[r²SCAN+rVV10] ScGeO [No. 129] (remark: doubtful): DOS within ~0.2 eV of E_F = 0.352 states/eV per atom
[DFT (r2SCAN)] LaGaGe [P6/mmm]: DOS within ~0.2 eV of E_F = 0.282 states/eV per atom, unscreened plasma energy averaged over polarisation directions = 3.122 eV, ab-plane unscreened plasma frequency = 3.344 eV, intraband plasma energy for polarisation parallel to the c axis = 2.623 eV, ρ × λ (directional average) = 29.66 10⁻¹⁶ Ω m², resistivity–mean free path product in the basal plane = 27.57 10⁻¹⁶ Ω m²
[r²SCAN+rVV10+SOC] TiTe2 [No. 194]: DOS within ~0.2 eV of E_F = 0.575 states/eV per atom
[LAK] In2Ga3As4Bi [No. 119]: DOS within ~0.2 eV of E_F = 0.053 states/eV per atom
[rev-vdW-DF2] Ti2VB2 [No. 127]: DOS within ~0.2 eV of E_F = 0.950 states/eV per atom
[DFT (PBEsol)] LaPtP [No. 194]: DOS within ~0.2 eV of E_F = 0.400 states/eV per atom, Voigt–Reuss–Hill shear modulus = 51.50 GPa, VRH Young's modulus = 136.1 GPa, elastic stiffness coefficient c11 = 229.9 GPa, elastic stiffness coefficient c12 = 117.8 GPa, elastic stiffness coefficient c13 = 81.14 GPa
[OFR2] Ta2GaC MAX phase [No. 194]: DOS within ~0.2 eV of E_F = 0.380 states/eV per atom
[r²SCAN+D3(BJ)] Cu2Si [No. 71]: DOS within ~0.2 eV of E_F = 0.246 states/eV per atom, mean Fermi velocity ⟨v_F⟩ = 8.669 10⁵ m/s, unscreened plasma energy averaged over polarisation directions = 7.256 eV, ρ × λ (directional average) = 9.381 10⁻¹⁶ Ω m²
[DFT (LDA)] Y3ScO [No. 221]: DOS within ~0.2 eV of E_F = 1.074 states/eV per atom
[v2-sregTM] SnSeTe [No. 156]: DOS within ~0.2 eV of E_F = 0.555 states/eV per atom, mean Fermi velocity ⟨v_F⟩ = 6.359 10⁵ m/s
[DFT (r2SCAN)] PtIr [No. 59]: DOS within ~0.2 eV of E_F = 1.097 states/eV per atom, mean Fermi velocity ⟨v_F⟩ = 4.120 10⁵ m/s, Voigt–Reuss–Hill shear modulus = 142.3 GPa, VRH Young's modulus = 371.9 GPa, Poisson's ratio from the Hill-averaged bulk and shear moduli = 0.306, longitudinal wave velocity of the polycrystalline aggregate = 4.844 km/s
[hybrid DFT (HSE06)] Sr2MgZn [No. 99]: DOS within ~0.2 eV of E_F = 0.655 states/eV per atom, mean Fermi velocity ⟨v_F⟩ = 4.385 10⁵ m/s, Voigt–Reuss–Hill shear modulus = 11.41 GPa, VRH Young's modulus = 28.62 GPa, elastic stiffness coefficient c11 = 40.01 GPa, elastic stiffness coefficient c12 = 4.71 GPa
[DFT (PBEsol)] Fe3GaAl2 [P4/mmm], -3.6% biaxial strain in the (001) plane: DOS within ~0.2 eV of E_F = 1.090 states/eV per atom, spin polarization near the Fermi level = -72.10 %, maximum spin magnetic moment on a single atom = 0.794 μB, strain energy = 25.14 meV atom⁻¹, half-trace of the in-plane stress tensor (compression negative) = -9.835 GPa
[DFT (r2SCAN)] BaCaCdAg [Amm2]: DOS within ~0.2 eV of E_F = 0.737 states/eV per atom, mean Fermi velocity ⟨v_F⟩ = 4.097 10⁵ m/s, unscreened plasma energy averaged over polarisation directions = 3.469 eV, ρ × λ (directional average) = 22.27 10⁻¹⁶ Ω m²
[DFT (r2SCAN)] V3Si [P4/mmm]: DOS within ~0.2 eV of E_F = 0.861 states/eV per atom, mean Fermi velocity ⟨v_F⟩ = 2.476 10⁵ m/s, unscreened plasma energy averaged over polarisation directions = 3.516 eV, ab-plane unscreened plasma frequency = 3.515 eV, intraband plasma energy for polarisation parallel to the c axis = 3.518 eV, ρ × λ (directional average) = 10.95 10⁻¹⁶ Ω m²; vs measured: V3Si (Pm-3n): plasma energy 3.4 eV (Drude fit to optical constants)
[r²SCAN+D3(BJ)] Ti3SSe3Te2 [No. 156]: DOS within ~0.2 eV of E_F = 0.331 states/eV per atom
[DFT (r2SCAN)] Cu5Ga [No. 65], (001) plane strained biaxially by -1%: DOS within ~0.2 eV of E_F = 0.298 states/eV per atom, strain energy = 1.372 meV atom⁻¹, half-trace of the in-plane stress tensor (compression negative) = -1.434 GPa
[AM05] beta1-Cu3Al: DOS within ~0.2 eV of E_F = 0.267 states/eV per atom, mean Fermi velocity ⟨v_F⟩ = 11.72 10⁵ m/s
[hybrid DFT (HSE06)] FeCo2AlC [No. 123], +2% equibiaxial strain in (100), other strain components zero: DOS within ~0.2 eV of E_F = 0.079 states/eV per atom, spin polarization near the Fermi level = 54.04 %, maximum spin magnetic moment on a single atom = 2.657 μB
[DFT (PBEsol)] Ru2AlSi [No. 225]: DOS within ~0.2 eV of E_F = 0.429 states/eV per atom, mean Fermi velocity ⟨v_F⟩ = 6.129 10⁵ m/s
[hybrid DFT (HSE06)] In2AgZn [Pm]: DOS within ~0.2 eV of E_F = 0.288 states/eV per atom
[DFT (r2SCAN)] MoPtAl2 [No. 123]: DOS within ~0.2 eV of E_F = 0.680 states/eV per atom, mean Fermi velocity ⟨v_F⟩ = 3.269 10⁵ m/s
[r²SCAN+rVV10] η-AuSn4 [No. 68]: DOS within ~0.2 eV of E_F = 0.403 states/eV per atom
[v2-sregTM] NbNiPt [No. 15], (001) plane strained biaxially by +1.5%: DOS within ~0.2 eV of E_F = 0.713 states/eV per atom